[rVV10] TiMoSe4 [Cm]: ΔHf = -0.7 eV per atom
[GGA-PBEsol] Ag2Co2Cu [No. 107]: ΔHf = 0.2 eV per atom
[AM05] MgNbNi2 [No. 225]: ΔHf = -0.1 eV per atom
[revTPSS] Ir4N [No. 221]: ΔHf = 0.9 eV per atom
[rVV10] C2N2Se [No. 64]: ΔHf = 0.6 eV per atom
[BLYP] AlBa2OSr [No. 123]: ΔHf = -1.2 eV per atom
[MACE-MPA-0 (machine-learned potential)] BiNb2Te3 [No. 164] (remark: doubtful: it includes the strain energy of another functional's geometry): ΔHf = 0.0 eV per atom
[GGA-PBEsol] CrAg2 [Cmcm] (remark: not the ground state): ΔHf = 0.5 eV per atom
[rev-vdW-DF2] Sb4Se3 [R-3m]: ΔHf = -0.2 eV per atom
[MACE-MPA-0 (machine-learned potential)] In4O8Si [No. 12]: ΔHf = -1.8 eV per atom
[LDA] GeIr2Zn [No. 225] (remark: doubtful: it includes the strain energy of another functional's geometry): ΔHf = -0.2 eV per atom
[PET-OMat-S (machine-learned potential)] NaSe2Yb [No. 194]: ΔHf = -1.7 eV per atom
[r²SCAN+rVV10] 2H-TaTe2 [P63/mmc]: ΔHf = -0.4 eV per atom
[r²SCAN] AgGa4Ni [No. 123]: ΔHf = -0.1 eV per atom
[RPA@PBEsol] CoCuTi [No. 129] (remark: doubtful: it includes the strain energy of another functional's geometry): ΔHf = -0.2 eV per atom
[r²SCAN] Ag3AsBa2Sb2Sr [No. 38]: ΔHf = -0.8 eV per atom
[GGA-PBEsol] ZnHg4S4Se [P1] (remark: doubtful: two programs disagree under PBEsol): ΔHf = -0.3 eV per atom
[rVV10] C6H8N2Se2 [P21/c]: ΔHf = -0.1 eV per atom
[vdW-DF-C09] AlBaO4Y [No. 74] (remark: doubtful: it includes the strain energy of another functional's geometry): ΔHf = -3.3 eV per atom
[PBEsol+D3(BJ)] O8Pb5Sn3 [No. 107] (remark: doubtful: it includes the strain energy of another functional's geometry): ΔHf = -1.2 eV per atom
[r²SCAN] KNbO3 [P4mm]: ΔHf = -2.8 eV per atom; vs observed: KNbO3 (orthorhombic perovskite, Amm2): formation enthalpy = -1336 kJ/mol, or -2.769 eV/atom (powder, 298 K, oxide melt solution calorimetry with thermochemical cycle)
[PET-OMAD-S (machine-learned potential)] PdTe (palladium monotelluride) [No. 225]: ΔHf = -0.3 eV per atom; vs observed: PdTe (P63/mmc): formation enthalpy = -39 kJ/mol (298 K)
[r²SCAN+D3(BJ)] S5TeZr3 [No. 156]: ΔHf = -1.7 eV per atom
[HSE06] Ga4InSb5 [No. 8]: ΔHf = -0.2 eV per atom